First-principles data

Formula & Space group & Case & Theory & Remark & Result & observed \\
\hline
La3Al5O12 garnet & - & - & HSE06+D3 & - & computed direct band gap 5.23 eV; computed E_g^SOC 5.22 eV; ρ 5.33 g/cm3; E_hull (compound itself excluded from the hull) 101 meV/atom & - \\
ThSn2 & Cmcm & - & r2SCAN meta-GGA & - & cell volume per atom 28.6 Å^3/atom & volume 27.79 Å³/atom (diffraction) \\
Nb2BeSi & P2_1/m & - & r2SCAN meta-GGA & - & elastic shear modulus 138 GPa; elastic modulus 334 GPa & - \\
Cd2NiTeO6 & P2_1/c & - & r2SCAN+U & - & ρ 7.37 g/cm3; E_hull (compound itself excluded from the hull) 9 meV/atom & - \\
CaZrN2 (10-14) surface & R-3m & - & r2SCAN meta-GGA & - & semilocal EA 2.64 eV; depth of the valence band maximum below the vacuum level in semilocal DFT 3.47 eV & - \\
Ca2ZnN2 & I4/mmm & - & r2SCAN+rVV10 & - & formation energy per atom -0.91 eV/atom & formation enthalpy -378.9 kJ/mol (powder, high-temperature oxide melt drop solution calorimetry) \\
LiSc2GaO (1 0 0) surface & P4/mmm & - & r2SCAN meta-GGA & - & surface formation energy 1.47 J m⁻² & - \\
Ba2Si5N8 (0 0 1) surface & Pmn2_1 & - & r2SCAN meta-GGA & may be polar & surface formation energy 2.02 J m⁻² & - \\
CdZn3S4 & P-43m & neutral S vacancy, S-rich & HSE06 hybrid DFT & - & ΔE_f 3.49 eV & - \\
Cu2ZnSnS4 & I-42m & - & r2SCAN meta-GGA & - & formation energy per atom -0.57 eV/atom & Cu2ZnSnS4 (I-4): formation enthalpy -467.6 kJ/mol \\
Mg4Al6O12Se & I-43m & - & r2SCAN meta-GGA & - & formation energy per atom -3.06 eV/atom & - \\
NiRhAs6 & Pmmn & - & r2SCAN meta-GGA & - & elastic shear modulus 69 GPa; elastic modulus 172 GPa & - \\
CuHg2InS4 & Pmn21 & - & the study of doping limits (r2SCAN, against HSE06's band edges) & - & n-type doping limit (E_CBM − E_F) -0.232 eV; p-type doping limit above the VBM 0.44 eV & - \\
YNbN2 & Pnma & - & HSE06 hybrid DFT & - & computed band gap 0.00 eV & - \\
Eu3InO (1 0 0) surface & Pm-3m & - & RPBE & - & ΔE_N (RPBE) -0.87 eV & - \\
YInSe2 & R-3m & - & an optimally tuned hybrid (PBE-based) & - & tuned short-range Fock exchange fraction α 29.7 %; Wannier spread Ω of the orbital used for tuning 2.86 Å² & - \\